First-principles data

| crystal | space group | case | theory | remark | result | observed |
|---|---|---|---|---|---|---|
| triclinic AlIn₅P₂As₃Sb | No. 1 | - | PBEsol | - | calculated electronic gap between occupied and empty levels 0.062 eV | - |
| (010)-oriented monoclinic TiNbSiGe surface | No. 8 | 3.6-Å-thick slab | PBE | - | mean distance to the closest neighbouring atom 2.556 Å; vertical distance between the film's topmost and bottommost nuclei 2.112 Å; shortest interatomic distance 2.540 Å | - |
| Al4AsSb3 | Amm2 | Cd substituting for Al (next to 4 Sb), 1 in 16 | r²SCAN | - | length of lattice vector a 4.260 Å; cell length b 8.617 Å; lattice parameter c 12.21 Å; mean distance between the dopant and its 4 nearest neighbours 2.751 Å; atomic volume change ΔΩ/Ω0 0.749 % | - |
| (11-20)-oriented trigonal Ga₂AlSbAs₂ surface | No. 156 | 8.2-Å-thick slab | r²SCAN | - | calculated bandgap 1.16 eV | - |
| monoclinic SnPtSSe₃ | No. 6 | freestanding sheet, 4 layers thick | HSE06 | doubtful | conduction band minimum below the vacuum level 4.48 eV | - |
| B2 CoAl | Pm-3m | (110) surface, 12.1 Å film | SevenNet-0 (machine-learned potential) | - | surface energy γ 1.99 J/m2 | - |
| hexagonal LiZn₃ | No. 194 | Ag on the Zn site, with 5.56% silver | LDA | doubtful: the k-mesh, or the interpolation on it, may be too coarse | density of states N(E) averaged over approximately EF ± 0.4 eV 0.212 states/eV per atom | - |
| cubic ZnTe | No. 216 | - | HSE06@PBE | - | calculated lowest direct bandgap 1.946 eV | band gap 2.26 eV |
| TiAl2 | Cmmm | (010) surface, 6.1 Å film | revPBE | - | work function 3.91 eV | - |
| monoclinic InGa₂AlSbAs₃ | No. 8 | - | PBE | - | formation energy from the elements -0.29 eV per atom | - |
| RbK3Se2Br6Cl6 | R3m | - | PBE+D3(BJ) | - | cell volume per atom 29.4 Å3/atom | - |
| MnP-type NiGe | - | - | PET-MAD-S 1.6 (machine-learned potential) | - | cell volume per atom 13.3 Å3/atom | volume 13.40 Å³/atom (diffraction) |
| 2H-SnS2 | P-3m1 | sheet, 1 layer | r²SCAN+D3(BJ) | - | energy of cleavage 0.28 J/m2 | - |
| β-MgCl₂ | No. 164 | freestanding sheet, 3 layers thick | rev-vdW-DF2 | - | CBM effective mass 0.36 m₀ | - |
| (10-10)-oriented B4 MgO surface | - | 14.3-Å-thick slab | MS2 | - | VBM depth below vacuum 5.46 eV | MgO (Fm-3m): ionisation energy 6.7 eV (MIES) |
| SiC | Ama2 | (100) surface, 7.2 Å film | PBEsol | - | mean distance to the closest neighbouring atom 1.720 Å; vertical distance between the film's topmost and bottommost nuclei 7.690 Å; shortest interatomic distance 1.405 Å | - |